Simulation summary

DFT (PBE) gives tetragonal Ca2Pb3SnSb2 (space group #115) a heat of formation of -0.37 eV/atom.
MACE-MPA-0 (machine-learned potential) gives monoclinic PtPdNi2SiGe3 (space group #6) a heat of formation of -0.42 eV/atom.
revTPSS gives a neutral Al vacancy in C15 ScAl2 (space group Fd-3m) (24-atom cell, Sc-rich) (remark: doubtful: it includes the strain energy of another functional's geometry) a formation energy E_f of 1.35 eV.
DFT-LDA gives a 2D sheet of 3R-molybdenum disulfide (number of layers: 3) a theoretical minimum vertical band gap of 1.620 eV.
PBE+D3(BJ) predicts that a 2D sheet of orthorhombic RuFeCTe (space group #31) (number of layers: 2) has an electronic density of states near the Fermi level (within about 0.2 eV) of 0.844 states/eV per atom, a near-EF spin polarization of -28.43 % and a largest single-site spin moment (m_max) of 1.339 μB.
DFT (PBE) predicts that a (110) slab of InTe (indium monotelluride) (slab thickness of about 11 Å) has an E_vac − EF of 4.39 eV.
When SnO2 (rutile, P42/mnm) is measured, the electron affinity is 4.5 eV (approximate, from conduction band minimum versus vacuum). r2SCAN meta-GGA predicts that the (0001) surface of trigonal SnO2 (tin dioxide) (space group #152) (d_slab = 6.3 Å) has an electron affinity (EA) of 6.31 eV.
PBE+D3(BJ) predicts that monoclinic NbMoS2Se2 (space group #6) has an average layer-to-layer distance of 6.019 angstrom.
PET-OMat-S (machine-learned potential) predicts that the (0001) surface of hcp Hf (space group P63/mmc) (17.7 Å film) has a surface energy of 1.84 J m⁻².
r2SCAN meta-GGA gives A15 Nb3Ga (space group #223) an electronic density of states near the Fermi level (within about 0.4 eV) of 1.183 states/eV per atom.
PET-OMat-S (machine-learned potential) gives the (100) surface of MoWSi4 (space group Cmmm) (9.0 Å film) a surface energy of 2.03 J m⁻².
DFT (PBEsol) gives Mn2NiZn (space group P4/mmm) a heat of formation of 0.07 eV/atom.
DFT (PBEsol) gives a (001) film of AuGa (about 9 Å thick) an E_vac − EF of 4.30 eV.
r2SCAN meta-GGA gives the (010) hexagonal TiMoGe2 surface (space group #187) (d_slab = 7.6 Å) a theoretical VBM–CBM gap of 0.00 eV.
rev-vdW-DF2 predicts that a 2D sheet of orthorhombic Cr2O5 (dichromium pentoxide) (space group #59) (layer number N = 1) (remark: doubtful) has an electron affinity (EA) of 6.28 eV.
r2SCAN meta-GGA gives tetragonal WGe2 (tungsten digermanide) (space group #139) an electronic density of states near the Fermi level (within about 0.4 eV) of 0.223 states/eV per atom.
Experiment gives Ga2Se3 (Cc) a band gap of 1.98 eV (β, 300 K, electrical). HSE06@PBE predicts that beta-gallium(III) selenide has a theoretical minimum vertical band gap of 1.950 eV.
DFT-LDA gives the (11-20) surface of BeSnAs2 (space group R3m) (5.9 Å film) (remark: doubtful) an electronic density of states near the Fermi level (within about 0.2 eV) of 0.245 states/eV per atom.
As measured, SiO2 (amorphous) has a mean surface energy of 0.26 J/m² (296 K, total surface energy, anhydrous, heat of solution). DFT (PBE) predicts that the (001) surface of stishovite (silica) (d_slab = 6.7 Å) (remark: doubtful: it includes the strain energy of another functional's geometry) has a surface energy of 2.73 J m⁻².
DFT (PBE) predicts that Sc substituting for Ti in orthorhombic TiCoPtAl (space group #47) (25% Sc-doped) has an a-axis lattice constant of 3.337 angstrom, a unit cell dimension b of 4.076 angstrom, a c lattice constant of 4.215 angstrom, a ⟨dNN⟩ (dopant site, 12-fold coordination) of 2.800 angstrom and a relative change in mean atomic volume of 1.731 %.
r2SCAN meta-GGA predicts that the (100) monoclinic Zr5C2N3 surface (space group #12) (d_slab = 10.9 Å) has an E_vac − EF of 2.38 eV.
SCAN gives tetragonal HfSnO4 (space group #141) (remark: doubtful: it includes the strain energy of another functional's geometry) a heat of formation of -2.61 eV/atom.
PBE+D3(BJ) gives N substituting for O (next to 4 Pb) in tetragonal PbSnO2 (space group #129) (doped with 6.25% nitrogen and biaxially strained by +1.6% in the (001) plane) an a-axis lattice constant of 3.994 angstrom, a c lattice constant of 9.618 angstrom, a ⟨dNN⟩ (dopant site, 4-fold coordination) of 2.296 angstrom and a relative change in mean atomic volume of -0.444 %.
DFT-LDA predicts that the (0001) D019 WIr3 surface (d_slab = 11.0 Å) has an E_vac − EF of 5.71 eV.
DFT (PBE) gives a neutral interstitial H atom in orthorhombic GaAlN2 (space group #26) (32-atom cell, chemical potentials of the pure elements) (remark: doubtful: it includes the strain energy of another functional's geometry) a formation energy E_f of 2.80 eV.
DFT (PBEsol) gives TaMoN2 (space group P3m1) (remark: without LO-TO splitting) a top zone-centre optical mode of 714 cm⁻¹.
As measured, LaMn2Si2 (I4/mmm) has a volume of 18.03 Å³/atom (diffraction). PET-OMat-S (machine-learned potential) gives LaMn2Si2 (space group I4/mmm) a cell volume per atom of 17.1 Å3/atom.
PET-OMAD-S+D3(BJ) (machine-learned potential) predicts that a neutral Te vacancy (6-fold site) in rhombohedral antimony telluride (35-atom cell, Sb-rich growth conditions) has a formation energy E_f of 1.50 eV.
r2SCAN meta-GGA predicts that the (010) monoclinic Cd3ZnTe4 surface (space group #8) (d_slab = 4.5 Å) has an electron affinity (EA) of 2.96 eV.
DFT (PBEsol) gives a neutral Nb-on-Ta antisite defect in orthorhombic TaNbAl6 (space group #65) (biaxial ε∥ = -0.75% on (010) ≡ {001}_tet, 32 atoms/cell) an average displacement of first-nearest-neighbor atoms away from the defect site of 0.001 angstrom and a maximum host-atom displacement of 0.004 angstrom.
PBE+D3(BJ) predicts that a sheet of AgSbBr4 (space group P2/m) (2 layers) has an ionisation energy of 6.02 eV.
DFT (PBE) gives tetragonal Si3CGe2 (space group #119) (remark: doubtful: it includes the strain energy of another functional's geometry) a heat of formation of 0.31 eV/atom.